{"compound": "sulvanite Cu3VS4", "space_group": "P-43m", "system": "temperature: 300", "method": "Boltzmann equation in r2SCAN+rVV10", "average lattice thermal conductivity at 300 K (r2SCAN+rVV10) [W m-1 K-1]": 10.7, "300 K lattice thermal conductivity (LTC) in the lowest-κ direction from r2SCAN Boltzmann transport calculations [W m-1 K-1]": 10.75, "max-to-min anisotropy ratio of the phonon thermal conductivity at 300 K from r²SCAN BTE calculations": 1.00, "average relative linewidth ⟨Γ/ω⟩ at 300 K from the r2SCAN phonon Boltzmann equation [%]": 1.40, "off-diagonal fraction κ_OD/κ_L at 300 K (BTE, r2SCAN) [%]": 1.00}
{"compound": "AsCd2I", "space_group": "I-42d", "system": "temperature: 300", "method": "Boltzmann equation in r2SCAN+rVV10", "average lattice thermal conductivity at 300 K (r2SCAN+rVV10) [W m-1 K-1]": 0.69, "300 K lattice thermal conductivity (LTC) in the lowest-κ direction from r2SCAN Boltzmann transport calculations [W m-1 K-1]": 0.67, "max-to-min anisotropy ratio of the phonon thermal conductivity at 300 K from r²SCAN BTE calculations": 1.08, "average relative linewidth ⟨Γ/ω⟩ at 300 K from the r2SCAN phonon Boltzmann equation [%]": 6.10, "off-diagonal fraction κ_OD/κ_L at 300 K (BTE, r2SCAN) [%]": 17.21}
{"compound": "CaCd2Sb2", "space_group": "P-3m1", "system": "temperature: 300", "lab value": "thermal conductivity 1.06 W/(m K) (295 K, less the electrons' part, measured total less a negligible Wiedemann-Franz part)", "method": "Boltzmann equation in r2SCAN+rVV10", "average lattice thermal conductivity at 300 K (r2SCAN+rVV10) [W m-1 K-1]": 2.17, "300 K lattice thermal conductivity (LTC) in the lowest-κ direction from r2SCAN Boltzmann transport calculations [W m-1 K-1]": 1.77, "max-to-min anisotropy ratio of the phonon thermal conductivity at 300 K from r²SCAN BTE calculations": 1.34, "average relative linewidth ⟨Γ/ω⟩ at 300 K from the r2SCAN phonon Boltzmann equation [%]": 3.60, "off-diagonal fraction κ_OD/κ_L at 300 K (BTE, r2SCAN) [%]": 6.00}